DFT results

Calculations on orthorhombic GeSi3O8 (Fmm2) (12 GPa) with rigid-ion Morse (force field) yield a V/N of 17.0 Å^3/atom.
Calculations on hexagonal BiCd2Cl (P-6m2) with PET-OMat-S (machine-learned potential) yield a ΔEf of -0.36 eV/atom.
Calculations on orthorhombic ZnThSe3 (Cmcm) with SevenNet-l3i5 (machine-learned potential) yield a ΔEf of -1.22 eV/atom.
With DFT (PBE), we obtain for rhombohedral Hf3Si3N8 (R3) (+2.25% axial strain in the [0001] direction) a lattice parameter a of 9.190 angstrom, a c-axis lattice parameter of 6.864 angstrom, a density ρ of 7.262 g/cc, an average nearest-neighbor distance of 1.815 angstrom, a min. Hf–1NN distance of 1.971 angstrom and a longest Hf bond length in the first coordination shell of 2.262 angstrom.
Calculations on orthorhombic Sn2GeSi (Pmm2) ((001) in-plane biaxial strain of -0.75%) with DFT (PBEsol) yield a longest Si bond length in the first coordination shell of 2.591 angstrom and a relative change in the (001) interplanar spacing of 0.671 %.
Calculations on rhombohedral FeBi2LaO6 (R3) (5 GPa) with PET-OMat-S (machine-learned potential) yield a V/N of 14.6 Å^3/atom.
With DFT (PBEsol), we obtain for Co3ZnF8 (P2/m) (+3% uniaxial strain along [010]) a total magnetic moment per atom of 0.75 Bohr magnetons per atom.
Calculations on tetragonal AlCoLa2O6 (P4/mmm) ((100) in-plane biaxial strain of +2%) with DFT (PBE) yield a c-axis lattice parameter of 3.899 angstrom, a density ρ of 6.675 g/cc, an average nearest-neighbor distance of 2.068 angstrom, a min. Al–1NN distance of 1.906 angstrom, a longest Al bond length in the first coordination shell of 1.950 angstrom and a relative change in the (100) interplanar spacing of -1.245 %.
Calculations on skutterudite IrSb3 (uniaxial strain ∥ [111]: -2.4%, transverse dimensions constant) with AM05 yield a strain energy of 8.555 meV atom⁻¹ and a uniaxial stress σ (positive in tension) of -4.630 GPa.
Calculations on orthorhombic CrNbN2 (Pmm2) with DFT (PBEsol) yield a lattice parameter a of 2.733 angstrom, a length of lattice vector b of 2.807 angstrom, a c-axis lattice parameter of 4.839 angstrom, a density ρ of 7.735 g/cc and an average nearest-neighbor distance of 2.096 angstrom.
Calculations on monoclinic Nb4AsP3 (C2) (+1.2% axial strain in the [010] direction) with PET-OMat-S (machine-learned potential) yield a V/N of 16.7 Å^3/atom.
With DFT-LDA, we obtain for trigonal AlGa2N3 (P3m1) a V/N of 10.9 Å^3/atom.
Calculations on beta-Si3N4 (P63/m) (at 7.5 GPa) with DFT (PBEsol) yield a lowest optical phonon frequency at Γ (imaginary shown as negative) of 167.9 cm^-1 and a ⟨ε∞⟩ of 4.273. Experiment gives Si3N4 (P63/m) at ambient pressure an electronic permittivity of 4.
With AM05, we obtain for Ca3BiVO7 (I4mm) a total magnetic moment per atom of 0.05 Bohr magnetons per atom.
With DFT (PBE), we obtain for La2MnAuAl6 (P4mm) a total magnetic moment per atom of 0.36 Bohr magnetons per atom.
Calculations on hexagonal BP (P63/mmc) with DFT-LDA yield a bulk modulus B0 of 76 GPa. In experiments on BP (F-43m), the bulk modulus is 173 GPa.
With BLYP+D3, we obtain for monoclinic Ga6P3As2Sb (Cm) a V/N of 23.8 Å^3/atom.
With MACE-MPA-0 (machine-learned potential), we obtain for orthorhombic Sn2HfGeO8 (Pmmm) ((100) in-plane biaxial strain of +0.8%) a V/N of 12.1 Å^3/atom.
With DFT (PBEsol), we obtain for RuNiSi2 (P4/mmm) a Debye temperature from elastic constants of 479.6 K.
Calculations on a two-dimensional structure of MoNbSe4 with DFT (PBEsol) yield a work function of 5.52 eV.
Calculations on rhombohedral ZnMg3O4 (R-3m) with GW (G₀W₀@PBE) yield a theoretical direct band gap of 5.477 eV.
Calculations on cubic RbCl (Fm-3m) (using the KCl cell parameters) with DFT (PBE) yield an average electron effective mass of 0.40 m₀. In experiments on unstrained RbCl (rock salt, Fm-3m), the electron mass is 1.04 m_e (polaron mass).
With GFN1-xTB (tight binding), we obtain for tetragonal Sn2Si3Ge5 (I-4m2) (biaxially strained by +3% in the (100) plane, cell otherwise fixed) a strain energy of 20.64 meV atom⁻¹ and a mean in-plane stress (negative in compression) of 3.993 GPa.
Calculations on orthorhombic NbTaAs2 (Imm2) ((100) in-plane biaxial strain of +0.8%) with LAK yield a strain energy of 1.736 meV atom⁻¹ and a mean in-plane stress (negative in compression) of 1.976 GPa.
With rVV10, we obtain for trigonal Pt3V2SSe9 (P3m1) (remark: doubtful: it includes the strain energy of another functional's geometry) a ΔEf of -0.42 eV/atom.
With DFT-LDA, we obtain for monoclinic TaScO4 (P21) ((100) in-plane biaxial strain of +3%) a directionally averaged hole effective mass (harmonic mean) of 1.027 m₀, a strain energy of 24.00 meV atom⁻¹ and a mean in-plane stress (negative in compression) of 11.69 GPa.
With DFT (PBE), we obtain for tetragonal YSi2VO8 (I-4m2) (remark: doubtful) a directionally averaged hole effective mass (harmonic mean) of 2.511 m₀.
Calculations on cementite-type Ni3C (+3.6% axial strain in the [001] direction) with DFT (PBEsol) yield a V/N of 9.1 Å^3/atom.
With DFT (PBE), we obtain for tetragonal Cr3P (I-42m) ((110) in-plane biaxial strain of -3%) a V/N of 11.0 Å^3/atom.
With MACE-MPA-0+D3(BJ) (machine-learned potential), we obtain for MgCd2ZnS4 (P3m1) (remark: without LO-TO splitting) a highest optical phonon frequency at Γ of 358 cm^-1.
Calculations on LiBO2 (P21/c) (-1.5% biaxial strain in the (001) plane) with DFT (PBEsol) yield a V/N of 9.3 Å^3/atom. When unstrained LiBO2 (P21/c) is measured, the volume is 9.26 Å³/atom (diffraction).
With GFN1-xTB (tight binding), we obtain for rhombohedral PbSi9 (R3m) (6 GPa) a theoretical band gap of 0.00 eV.